Simulation summary

compound & symmetry & system & functional & remark & result & measured \\
\hline
GaFeO3 & R32 & +2.4% biaxial strain in the (11-20) plane & optB88-vdW & not the ground state & magnetic moment 1.00 μB per atom & unstrained GaFeO3 (orthorhombic Pc2_1n, Pna21): saturation moment per atom = 0.09 μB (ceramic, 5 K, vibrating sample magnetometry) \\
TaSi5C3Ge3 & #6 & - & r2SCAN meta-GGA & - & computed band gap 0.00 eV & - \\
GaAs & #194 & - & PET-OMat-S (machine-learned potential) & - & bulk modulus 74 GPa & GaAs (F-43m): bulk modulus = 74.7 GPa \\
Cr2CN & #123 & at 8 GPa & r2SCAN meta-GGA & - & density of states within about 0.2 eV of the Fermi level 0.524 states/eV per atom; mean Fermi velocity 2.847 10⁵ m/s; spin polarisation near the Fermi level 57.82 %; largest spin moment on one atom 2.481 μB & - \\
delafossite InCuO2 & #166 & - & PW91 & without LO-TO splitting & highest zone-center phonon 629 cm⁻¹ & highest zone-centre phonon = 678 cm⁻¹ (3-layer polytype, powder, Raman) \\
14H-SiC & #156 & -0.8% uniaxial strain along [1-100] & GFN1-xTB (tight binding) & doubtful & electron effective mass 0.62 electron masses & unstrained SiC (phase not stated): electron mass = 0.6 m_e \\
SnCsCl2Br perovskite & #123 & +2% biaxial strain in the (001) plane & PET-OMAD-S (machine-learned potential) & - & volume 36.2 Å³ per atom & - \\
TiSb & #194 & started as wurtzite & DFT (PBE) & - & volume 27.0 Å³ per atom & volume = 22.91 Å³/atom (diffraction) \\